Formula & Space group & Case & Method & Remark & Result & measured \\
\hline
Co7Al9 & Pm-3m & - & DFT (LDA) & - & density of electronic states g(E) within roughly 0.4 eV on either side of the Fermi level 0.556 states/eV per atom; DOS spin polarization near E$_F$ 9.43 %; maximum local spin moment 0.303 μ_B & - \\
Zn$_5$Se$_2$Te$_3$(11$\bar{2}$0) surface & R3m & 4.3-Å-thick slab & DFT-PBE & - & CBM depth below vacuum 3.2 eV & - \\
AgPd$_2$AuSn$_2$(10$\bar{1}$0) surface & P$\bar{3}$m1 & 16.1-Å-thick slab & DFT-PBEsol & doubtful: the cells may differ in a second way, such as a distortion that only some of them made, so their differences needn't come from the stated change & vacuum work function 4.6 eV & - \\
β-trisilicon tetranitride & P6$_3$/m & silicon-site boron, 1 out of 12 & DFT-PBEsol & - & substitutional energy 2.7 eV & - \\
Si$_3$Ge$_5$ & P$\bar{4}$3m & - & DFT-PBE & - & formation energy per atom 0.0 eV per atom & - \\
zincblende gallium mononitride & - & - & PBE+D3 & - & volume per atom 12 Å3/atom & GaN (P63mc): volume 11.52 Å³/atom (diffraction) \\
SiSn & P1 & P substituting for Si (site 4 of 4), 1 in 16 & PET-MAD-S 1.6 (machine-learned potential) & - & substitutional energy 0.0 eV & - \\
Cd$_5$S$_2$Se$_2$Te(100) surface & Imm2 & 4.3-Å-thick slab & DFT-PBEsol & - & ionisation energy 5.8 eV & - \\
ZrTi$_3$O$_8$ & Cm & neutral lithium interstitial, 36-atom host supercell, chemical potentials taken from the elemental phases & MACE-MPA-0+D3(BJ) (machine-learned potential) & - & formation enthalpy -1.9 eV & - \\
ScTaB$_4$ & Pmmm & neutral missing scandium atom, 24-atom host supercell, chemical potentials taken from the elemental phases & PET-MAD-S 1.6 (machine-learned potential) & - & formation enthalpy 3.7 eV & - \\
bismuth(III) bromide & P$\bar{3}$1m & bromine-site tellurium, Te doping level: 16.7% & PBE0@PBE & - & calculated occupied-unoccupied gap 1.774 eV; total spin magnetic moment of the cell 1 μ_B; maximum local spin moment 0.340 μ_B & - \\
4H-copper(10$\bar{1}$0) surface & - & 6.7-Å-thick slab & DFT-PBE & - & calculated E$_g$ 0.0 eV & bulk Cu (Fm-3m): band gap 0 eV (a metal, no gap) \\
NiSbS & P213 & Pb substituting for Sb, 12.5% Pb & DFT-r2SCAN & - & unit-cell parameter a 5.938 angstrom; average nearest-neighbor distance at the 4-coordinate dopant site 2.654 angstrom; per-atom volume change ΔV/V$_0$ 0.435 % & - \\
InAlO$_3$ & Imma & - & HSE06@PBE & - & calculated max. energy gap near E$_F$ 3.231 eV; calculated occupied-unoccupied gap 3.231 eV & - \\
Ni2GeSi & P21 & (100) surface, 18.2 Å film & DFT (LDA) & - & specific surface energy 0.8 J m⁻² & - \\
rhombohedral dibismuth triselenide & - & selenium-site arsenic (3-fold site), As doping level: 16.7% & PBE+D3 & - & calculated max. energy gap near E$_F$ 0.360 eV; calculated occupied-unoccupied gap 0.000 eV & undoped Bi2Se3 (tetradymite, R-3m): band gap 0.27 eV (298 K) \\